First-principles data

At the DFT (PBEsol) level, C1 Ti1 W1 (R3m) (remark: without LO-TO splitting) shows a highest optical phonon frequency at Γ of 703 cm⁻¹.
At the DFT (PBEsol) level, C2 V1 W1 (P-3m1) (remark: without LO-TO splitting) shows a highest optical phonon frequency at Γ of 704 cm⁻¹.
According to PET-OMAD-S (machine-learned potential), Ga2 Y1 (P6/mmm) (same cell size and shape as YSi2) (remark: without LO-TO splitting) has a highest optical phonon frequency at Γ of 307 cm⁻¹.
At the DFT (PBEsol) level, O1 P2 Si2 (Cmc2_1) (remark: without LO-TO splitting) shows a highest optical phonon frequency at Γ of 879 cm⁻¹.
At the DFT (PBE) level, rock-salt YSb (Fm-3m) (remark: without LO-TO splitting) shows a highest optical phonon frequency at Γ of 158 cm⁻¹.
At the optB88-vdW level, C2 Hf1 Si1 (R3m) (remark: without LO-TO splitting) shows a highest optical phonon frequency at Γ of 766 cm⁻¹.
At the DFT (PBEsol) level, cristobalite-type boron arsenate (remark: without LO-TO splitting) shows a highest optical phonon frequency at Γ of 938 cm⁻¹.
According to DFT (PBEsol), rocksalt strontium oxide (remark: without LO-TO splitting) has a highest optical phonon frequency at Γ of 209 cm⁻¹. Experimentally, it has a highest zone-centre phonon of 227 cm⁻¹ (infrared dielectric response).